DFT results

formula; case; experiment; method; theoretical band-gap energy [eV]
α-GeTe; [1-100], [11-20] shear strain component = +3%; unstrained GeTe (distorted rock salt, R3m): band gap = 0.6 eV; HSE06; 0.46